Formula & Symmetry & Case & Method & Remark & Result & experimental value \\
\hline
Nb4GaC2 & P63/mmc & - & DFT (r2SCAN) & - & ΔHf -0.55 eV/atom & - \\
LuMnSi & Pnma & - & DFT (r2SCAN) & - & magnetic moment per atom 0.00 Bohr magnetons per atom & - \\
AlSI & Pca21 & - & the RPA on formation and cohesion (on r2SCAN's orbitals) & - & atomisation energy per atom within the random phase approximation (RPA) 3.51 eV/atom; ΔEf^RPA -1.14 eV/atom & - \\
tau-MnAl & - & - & DFT (r2SCAN) & - & B0 97 GPa & - \\
LiMgSbO₄ & Imma & no spin & r2SCAN+rVV10 & - & volume per atom 11.2 A^3/atom & - \\
ZrZn intermetallic & Pm-3m & (310) slab & DFT (r2SCAN) & - & vacuum work function 3.80 eV & - \\
CoScTe (cobalt scandium telluride) & F-43m & - & the RPA on a second structure type (on r2SCAN's orbitals) & - & random phase approximation (RPA) energy difference, ZrBeSi prototype minus this structure 277 meV atom⁻¹ & - \\
Pd₃S₈ (palladium sulfide) & P-1 & (100) slab & DFT (r2SCAN) & - & surface energy per unit area 0.15 J/m^2 & - \\
Rb₃TlF₆ (rubidium thallium fluoride) & I4/mmm & - & DFT (r2SCAN) & - & volume per atom 22.6 A^3/atom & volume = 20.11 Å³/atom (diffraction) \\
1T-ZrTe₂ & - & - & r2SCAN+rVV10 & - & B0 27 GPa & - \\
GeSi₂S₆ & C2/c & - & DFT (r2SCAN) & - & ρ_calc 2.59 g/cc; E_compound − E_competing phases 64 meV atom⁻¹; cohesion energy 4.01 eV/atom & - \\
CuScSe₂ (copper scandium selenide) & C2/m & - & hybrid DFT (HSE06) & - & calculated direct gap Eg^dir 1.56 eV; calculated Eg^SOC 1.38 eV & - \\
Co2GeP & P21/c & (110) surface, no spin & DFT (r2SCAN) & - & vacuum work function 4.78 eV & - \\
Ti6PdIn & Pm-3 & - & the RPA on formation and cohesion (on r2SCAN's orbitals) & from hcp Ti and fcc In & ΔEf^RPA -0.20 eV/atom & - \\
La3Si2 & P4/mbm & - & DFT (r2SCAN) & - & ρ_calc 5.55 g/cc; E_compound − E_competing phases 12 meV atom⁻¹; cohesion energy 4.93 eV/atom; D(EF) 0.80 per eV per atom & density = 5.633 g/cm³ (X-ray) \\
VPt₄ intermetallic & I4/m & - & DFT (r2SCAN) & - & volume per atom 14.8 A^3/atom & - \\